Calculations on rhombohedral ordered Hf0.8Ti0.2C (R-3m, #166) with r2SCAN yield a lattice parameter a of 3.245 Å and a lattice parameter c of 39.60 Å.
With MACE-MPA-0 (machine-learned potential), we obtain for the (110) surface plane of tetragonal ordered Sc0.5In0.5N (P4/mmm, #123) (6.9 Å slab) a surface energy σ of 1.01 J/m^2.
With SCAN, we obtain for a neutral Li interstitial in Y2ScAlO6 (P-6m2) (30-atom cell) a total magnetic moment per cell of 1 μ_B and a maximum local spin moment of 0.190 μ_B.
With PBEsol, we obtain for an O atom occupying a F lattice site in orthorhombic F2Pb (Immm, #71) (25% O doping, +1.6% biaxial strain in the (110) plane) a lattice parameter a of 4.165 Å, a lattice parameter b of 4.234 Å, a lattice parameter c of 5.995 Å, an average distance from the impurity site to the 4 nearest atoms of 2.631 Å and a lattice volume change on a per-atom basis of 1.410 %.
With PBEsol, we obtain for the (001) surface plane of monoclinic ordered Hf0.5Ti0.5O2 (P21, #4) (10.2 Å slab) a mean nearest-neighbour distance of 1.933 Å, a separation of the film's two opposite outermost atomic planes of 9.815 Å and a shortest interatomic contact of 1.821 Å.
With PBE, we obtain for orthorhombic ordered Hf0.5Zr0.5O2 (Pban, #50) a V/N of 11.3 Å³ per atom.
With PBE, we obtain for monoclinic Ge2PdPt3Si2 (Cc, #9) a ρ_calc of 11.54 g cm⁻³, a mean nearest-neighbour distance of 2.477 Å, a lattice parameter a of 7.252 Å, a lattice parameter b of 11.63 Å, a lattice parameter c of 7.092 Å and a conventional unit-cell parameter β of 120.7 deg.
With PBE+D3(BJ), we obtain for monoclinic ordered Zr0.5Ti0.5Te2 (P2/m, #10) a lattice parameter a of 6.426 Å, a lattice parameter b of 3.773 Å, a lattice parameter c of 6.570 Å, a ρ_calc of 6.771 g cm⁻³, a mean nearest-neighbour distance of 2.788 Å and a conventional unit-cell parameter β of 90.14 deg. In the lab, Zr0.5Ti0.5Te2 (P2/m) shows c = 6.55 Å (X-ray diffraction, on the paper's own axes).
Calculations on the (001) surface plane of monoclinic OsSSb (P21/c, #14) (8.7 Å slab) with PBE yield a work function φ of 4.55 eV.
With SevenNet-l3i5 (machine-learned potential), we obtain for neutral Pd on the Zn site (next to 8 Cd, 2 Pt and 2 Zn) in orthorhombic Cd4PdPtZn2 (Pmm2, #25) (supercell size: 32 atoms, reference: pure elements) a defect formation energy of -0.59 eV.
Calculations on the (110) surface plane of tetragonal CrO4Ta (I41md, #109) (4.6 Å slab) with HSE06 yield a maximum local spin moment of 2.385 μ_B.
With PBEsol, we obtain for the (100) surface plane of orthorhombic GeN2Zn (8.2 Å slab) an ionization energy of 5.61 eV.